{"compound": "CaSiN2", "space_group": "P212121, no. 19", "measured": "CaSiN2 (Pbca): volume 12.11 Å³/atom (150 K, diffraction)", "method": "PBEsol", "V/N [A^3/atom]": 11.8}
{"compound": "CsBaRu4P4", "space_group": "P4/mmm, no. 123", "method": "PBE", "V/N [A^3/atom]": 21.6}
{"compound": "hexagonal KLiSO4", "measured": "volume 14.12 Å³/atom (diffraction)", "method": "r2SCAN", "V/N [A^3/atom]": 14.1}
{"compound": "Ti2CH2", "space_group": "P-3m1, no. 164", "method": "r2SCAN", "V/N [A^3/atom]": 8.3}
{"compound": "EuCu", "space_group": "Pm-3m, no. 221", "method": "r2SCAN", "V/N [A^3/atom]": 23.4}
{"compound": "Rb2ScInO4", "space_group": "P2/m, no. 10", "method": "r2SCAN", "V/N [A^3/atom]": 15.1}
{"compound": "Nd3Lu4Mg13", "space_group": "P4/mmm, no. 123", "method": "r2SCAN", "V/N [A^3/atom]": 25.6}
{"compound": "Na2Si4O9", "space_group": "P1, no. 1", "method": "r2SCAN", "V/N [A^3/atom]": 14.1}